CaCd2 (I4/mmm)
functional: LDA
volume: 23.3 Å³ per atom

h-BN, -0.8% axial strain in the [11-20] direction
functional: LDA
volume: 8.5 Å³ per atom
experimental value: unstrained BN (P63/mmc): volume 9.04 Å³/atom (diffraction)